PBEsol gives CoAs2 (space group P21/c) a lattice parameter a of 5.859 Å, a unit-cell parameter b of 5.815 Å, a unit cell dimension c of 5.918 Å, a crystallographic density Dx of 7.658 g/cm³, a mean NN distance of 2.314 Å and a β (conventional cell) of 116.1 °. Experimentally, it has a = 5.911, b = 5.868, c = 5.959 Å (powder, on the paper's own axes) and a density of 7.48 g/cm³ (arsenopyrite, 298 K).
r2SCAN gives Pb substituting for Al in In2AlGaP2As2 (space group Fmm2) (1 in 4) a lattice parameter a of 8.234 Å, a unit-cell parameter b of 8.268 Å, a unit cell dimension c of 11.70 Å, an average bond length at the dopant site (4 nearest neighbors) of 2.733 Å and a change in cell volume per atom of 2.903 %.